{"compound": "CdNi2O4", "space_group": "I4_1/a", "method": "DFT-PBEsol", "net magnetic moment μ [μB per atom]": 0.28}
{"compound": "3R-WS2", "space_group": "R3m", "method": "PBE+D3(BJ)", "cell volume per atom [Å³/atom]": 17.4, "experimental value": "volume = 17.74 Å³/atom (diffraction)"}
{"compound": "Ti3VNi2Al6", "space_group": "P2/m", "method": "PET-OMat-S (machine-learned potential)", "shear modulus (VRH average) [GPa]": 58.01, "Young's modulus (Voigt–Reuss–Hill average) [GPa]": 151.1}
{"compound": "BiSe3", "space_group": "P4/mmm", "method": "DFT-PBEsol", "ΔEf [eV/atom]": 0.17}
{"compound": "hexagonal zinc telluride", "space_group": "P6_3mc", "system": "under biaxial strain of +1% in the (0001) plane, other dimensions fixed", "method": "HSE06@PBE", "computed bandgap energy [eV]": 1.84, "experimental value": "ZnTe (P63mc): band gap = 2.3 eV (nanostructure, micro-photoluminescence of single nanowires at room temperature)"}
{"compound": "Nb3Co2NiSi3", "space_group": "P3m1", "method": "PET-OMat-S (machine-learned potential)", "ΔEf [eV/atom]": -0.31}
{"compound": "Ti5Al2C3 MAX phase", "system": "biaxial ε∥ = +3%, (0001) plane", "method": "PET-MAD-S 1.6 (machine-learned potential)", "E(ε) − E(0) [meV atom⁻¹]": 24.79, "mean in-plane stress (negative in compression) [GPa]": 9.778}
{"compound": "Bi2FeGaO6", "space_group": "R3", "method": "DFT-PBE", "effective mass of electrons [m_0]": 4.63}
{"compound": "InGaNSb", "space_group": "Pmm2", "method": "PBE+D3(BJ)", "mean magnitude of the group velocity on the Fermi surface [10⁵ m/s]": 7.487}
{"compound": "LuPt2Si2", "space_group": "I4/mmm", "method": "MACE-MPA-0 (machine-learned potential)", "cell volume per atom [Å³/atom]": 16.7, "experimental value": "volume = 16.67 Å³/atom (diffraction)"}
{"compound": "Cu2PbZrS4", "space_group": "Pm", "method": "DFT-PBEsol", "ΔEf [eV/atom]": -0.80}
{"compound": "Mn3CuZn4", "space_group": "Cmmm", "method": "DFT-PBEsol", "cell volume per atom [Å³/atom]": 12.7}
{"compound": "Zr2N2O", "space_group": "I4/mmm", "system": "under 3 GPa pressure", "method": "GW (G0W0 from PBEsol)", "computed Eg^dir [eV]": 3.013}
{"compound": "Hf2Zr2C3N", "space_group": "R-3m", "method": "WC", "remark": "doubtful: it includes the strain energy of another functional's geometry", "ΔEf [eV/atom]": -1.36}
{"compound": "Zn3PSb", "space_group": "Pmm2", "system": "biaxial ε∥ = -2.4%, (001) plane", "method": "DFT-PBEsol", "remark": "doubtful", "DOS within ~0.2 eV of EF [states/eV per atom]": 0.192, "E(ε) − E(0) [meV atom⁻¹]": 8.302}
{"compound": "TiWAl2", "space_group": "Cmmm", "method": "DFT-PBEsol", "remark": "without LO-TO splitting", "top zone-centre optical mode [cm-1]": 363}